Calculated properties

* L10 MnPd (P4/mmm), +3% uniaxial strain along [001]: DFT (PBEsol) V/N 14.0 Å^3/atom; vs experiment: unstrained MnPd (P4/mmm): volume = 14.84 Å³/atom (diffraction)
* rhombohedral Au2W3Ti3 (R32, No. 155): DFT (r2SCAN) formation energy from the elements -0.07 eV atom⁻¹
* trigonal Ga3ZnY2 (P3m1, No. 156): DFT (PBEsol) frequency of the lowest Γ-point optical mode (negative values denote imaginary frequencies) 85.24 cm-1, phonon resistivity ρph perpendicular to c at T = 300 K 83.66 μΩ·cm, phonon-induced electrical resistivity in the c direction at 300 K 206.5 μΩ·cm, total EPC strength λ 1.463, mean free path le of conduction electrons at 300 K 2.273 nm
* tetragonal BiIn4Sb2Se (I-42m, No. 121), -1% isotropic strain within the (100) plane: DFT (PBEsol) V/N 35.0 Å^3/atom
* orthorhombic NbTaHf2C4 (Cmmm, No. 65): PET-OMat-S (machine-learned potential) V/N 11.9 Å^3/atom
* monoclinic thallium(III) selenide (C2/c, No. 15): GAM DOS within ~0.2 eV of EF 0.449 states/eV per atom
* monoclinic NbOCl2Br (C2/m, No. 12): PET-OMat-S+D3(BJ) (machine-learned potential) (remark: without LO-TO splitting) ω_max(Γ) 398 cm-1
* tetragonal BiTaO5 (P4/n, No. 85): DFT (PBEsol) (remark: doubtful: two programs disagree under PBEsol) static dielectric constant κ 78.6
* monoclinic strontium titanium oxide (P2_1/m, No. 11), under uniaxial strain of +3% in the [001] direction: DFT (r2SCAN) unit-cell edge length a 5.792 Å, b lattice parameter 3.816 Å, c 8.071 Å, theoretical density 3.675 g cm⁻³, average nearest-neighbor distance 1.959 Å, minimum distance from Ti to its nearest neighbors 1.749 Å; vs experiment: unstrained SrTiO3 (cubic, Pm-3m): density = 5.1 g/cm³ (298 K)
* tetragonal MoTiN (P4/nmm, No. 129): hybrid DFT (HSE06) (remark: without LO-TO splitting) ω_max(Γ) 635 cm-1
* hexagonal InTi5 (P-62m, No. 189), +1% (0001) biaxial strain, out-of-plane dimension fixed: DFT (r2SCAN) average nearest-neighbor distance 2.927 Å, minimum distance from Ti to its nearest neighbors 2.921 Å, maximum distance from Ti to its first-shell neighbors 2.993 Å
* tetragonal Ni2CoMgC (P4/mmm, No. 123): LDA (VWN) DOS within ~0.2 eV of EF 0.673 states/eV per atom
* tetragonal NiCo5 (P4/mmm, No. 123), lattice fixed to that of Rh5Ni: hybrid DFT (HSE06) (remark: doubtful: the run may have ended in a false, metastable or unconverged electronic or spin state) DOS within ~0.2 eV of EF 0.422 states/eV per atom, spin polarisation of the electronic states near the Fermi level -51.17 %, largest local spin magnetic moment μ_spin 2.111 Bohr magnetons
* trigonal Ni2Pt3Ru (P3m1, No. 156): PET-OMat-S (machine-learned potential) elastic stiffness constant C44 31.98 GPa, Poisson's ratio (Voigt–Reuss–Hill average) 0.383, longitudinal acoustic velocity (polycrystalline average) 4.441 km s⁻¹, polycrystalline shear wave velocity 1.935 km s⁻¹, Debye temperature ΘD from the average sound velocity 270.2 K
* tetragonal TiZnCu2S4 (I-42m, No. 121): PET-MAD-S 1.6 (machine-learned potential) formation energy from the elements -0.93 eV atom⁻¹
* orthorhombic TiHf2GeO8 (Cmm2, No. 35): DFT (r2SCAN) (remark: without LO-TO splitting) ω_max(Γ) 817 cm-1
* monoclinic magnesium antimonate (C2/m, No. 12): HISS+SOC computed bandgap energy 4.57 eV; vs experiment: MgSb2O6 (P42/mnm): band gap = 4.05 eV (powder, UV-vis diffuse reflectance)
* tetragonal AlMn3Cr2 (P4/mmm, No. 123), at 20 gigapascals: hybrid DFT (HSE06) computed bandgap energy 0.00 eV
* Lu8Si5C (I-4): PET-OMat-S (machine-learned potential) formation energy from the elements -0.57 eV atom⁻¹
* antiperovskite Mg3NAs: DFT-LDA V/N 14.4 Å^3/atom
* monoclinic BiHg3ClI2 (Pm, No. 6): B1WC V/N 36.2 Å^3/atom
* tetragonal RhRuBaP2 (I-4m2, No. 119): SevenNet-l3i5 (machine-learned potential) formation energy from the elements -1.01 eV atom⁻¹
* Ta2Nb4C3N3 (P3m1): MACE-MPA-0 (machine-learned potential) V/N 11.1 Å^3/atom
* Yb2BiTe (R-3m): WC DOS within ~0.2 eV of EF 3.108 states/eV per atom, avg. Fermi velocity vF 0.848 10⁵ m/s
* rhombohedral Al2Ga3As2Sb3 (R3m, No. 160): SevenNet-0 (machine-learned potential) formation energy from the elements -0.26 eV atom⁻¹
* In2Ga5AlAs8 (P3m1): hybrid DFT (HSE06) computed bandgap energy 0.74 eV
* triclinic InZn3AgTe5 (P1, No. 1): DFT (PBEsol) (remark: doubtful) static dielectric constant κ 12.1
* tetragonal Al3P2Sb (I-4m2, No. 119), +2% axial strain along [001] at fixed cross-section: GW (G0W0@r2SCAN) computed bandgap energy 1.69 eV
* orthorhombic zinc metavanadate (Amm2, No. 38): HSEsol computed bandgap energy 3.21 eV; vs experiment: ZnV2O6 (C2/m): band gap = 2.09 eV (powder, diffuse reflectance)
* orthorhombic Ca2AsF (Pmmn, No. 59): DFT (r2SCAN) (remark: without LO-TO splitting) ω_max(Γ) 327 cm-1
* orthorhombic Ga3Sr2Ge (Pmm2, No. 25): r2SCAN+D3(BJ) DOS within ~0.2 eV of EF 0.271 states/eV per atom
* Li3Ag2AuF6 (C2/m): DFT (r2SCAN) (remark: without LO-TO splitting) ω_max(Γ) 519 cm-1